With HSE, we obtain for MgGaAlO4 (Imma) a theoretical VBM–CBM gap of 5.8 eV. Calculations on Zn2Ag2Eu (I4/mmm, #139) with r²SCAN yield a mean atomic volume of 21 A^3/atom. Calculations on NiMoO3 (R-3) with LDA (VWN) yield a mean density of states in a window of roughly ±0.2 eV centred on EF of 0.459 states/eV per atom, a spin polarization ratio near the Fermi energy of 7.87 % and a largest local magnetic moment (spin contribution) of 0.967 Bohr magnetons. Calculations on ordered Cs1.5Rb0.5Te (P-4m2, #115) (+0.75% (001) biaxial strain) with r2SCAN+D3(BJ) yield an E_strain of 0.361 meV atom⁻¹ and an average in-plane stress (σxx + σyy)/2 (tensile > 0) of 0.135 GPa. Calculations on WHfC (P31m, #157) with GGA-PBEsol yield a mean density of states in a window of roughly ±0.2 eV centred on EF of 0.470 states/eV per atom, a polycrystalline shear modulus in the Voigt-Reuss-Hill approximation of 139.2 GPa, a Young's modulus (Voigt–Reuss–Hill average) of 354.7 GPa, an elastic stiffness coefficient c11 of 440.2 GPa, an elastic stiffness coefficient c12 of 163.2 GPa and an elastic stiffness coefficient c13 of 173.4 GPa. Calculations on CdS (P63mc, #186) with r²SCAN yield a mean atomic volume of 25 A^3/atom. In experiments on CdS (F-43m), the volume is 24.81 Å³/atom (diffraction). With HSE, we obtain for Ag3Sb11 (Cm, #8) an E_form of 0.1 eV per atom. Calculations on Cu3Hf (Pm-3m, #221) with HSE yield a mean density of states in a window of roughly ±0.2 eV centred on EF of 0.735 states/eV per atom and a Fermi-surface average of vF of 4.429 10⁵ m/s. With r²SCAN, we obtain for GaB2P3 (P3m1, #156) (+1.6% (0001) biaxial strain) (remark: without LO-TO splitting) a highest phonon wavenumber at q = 0 (without LO–TO splitting) of 764 cm^-1. With GGA-PBEsol, we obtain for Cd5HgS4Te2 (R3, #146) a polycrystalline shear modulus in the Voigt-Reuss-Hill approximation of 15.23 GPa, a Young's modulus (Voigt–Reuss–Hill average) of 41.54 GPa, an elastic stiffness coefficient c11 of 72.54 GPa, an elastic stiffness coefficient c12 of 42.51 GPa and an elastic stiffness coefficient c13 of 36.51 GPa. With GGA-PBEsol, we obtain for FeLiF4 (Cmmm, #65) a mean atomic volume of 11 A^3/atom. With M06-SX, we obtain for AgBa2Br5 (C2/c) (on the lattice of AgPb2Br5) a theoretical smallest direct gap of 4.003 eV. Calculations on Al2GaN3 (I4/mmm, #139) (-1.6% (001) biaxial strain) with PET-OMat-S (machine-learned potential) yield a mean atomic volume of 9 A^3/atom. Calculations on FeLuNO (P4/mmm, #123) with DFT-LDA yield a mean density of states in a window of roughly ±0.2 eV centred on EF of 0.751 states/eV per atom, a Fermi-surface average of vF of 2.460 10⁵ m/s, a spin polarization ratio near the Fermi energy of -71.43 % and a largest local magnetic moment (spin contribution) of 3.249 Bohr magnetons. Calculations on O1-NiO2 (P-3m1) with r2SCAN+D3(BJ) yield a mean atomic volume of 10 A^3/atom. Calculations on GaAl2BaSi (I4mm, #107) with r²SCAN yield an E_form of -0.4 eV per atom. Calculations on Zn5MoSc2 (I4mm, #107) with GGA-PBEsol yield a mean atomic volume of 16 A^3/atom. Calculations on ZnO (F-43m) with GGA-PBEsol (remark: without LO-TO splitting) yield a highest phonon wavenumber at q = 0 (without LO–TO splitting) of 384 cm^-1. As measured, ZnO (P63mc) has a highest zone-centre phonon of 551.7 cm⁻¹ (single crystal, 10 K, inelastic neutron scattering). Calculations on Pb5Sn3O12 (P1, #1) (+0.5% (001) biaxial strain) with GGA-PBEsol yield a mean atomic volume of 15 A^3/atom. Calculations on TiNa2TeO6 (R-3, #148) with GGA-PBEsol yield a theoretical VBM–CBM gap of 2.0 eV. With GGA-PBEsol, we obtain for Be6S5O (P31m, #157) (+1.6% (0001) biaxial strain, out-of-plane dimension fixed) a lowest Γ-point phonon frequency excluding acoustic modes (imaginary reported as negative) of 171.6 cm^-1, a mean electronic dielectric constant ε∞ of 5.293, a static refractive index n(0) averaged over directions of 2.301 and a birefringence (ne − no) of 0.022. Calculations on Ge2NiF6 (P-3, #147) with HSEsol yield a total magnetic moment per atom of 0.2 μ_B/atom. With r2SCAN+rVV10, we obtain for ordered Hf0.5Zr0.25Ti0.25O2 (Cmm2, #35) (-2.4% (001) biaxial strain) an E_strain of 17.22 meV atom⁻¹ and an average in-plane stress (σxx + σyy)/2 (tensile > 0) of -9.809 GPa. Calculations on PdGa (Pm-3m) with r²SCAN yield a mean density of states in a window of roughly ±0.4 eV centred on EF of 0.334 states/eV per atom and a frequency of the highest optical mode at Γ in the computed cell of 188.4 cm^-1.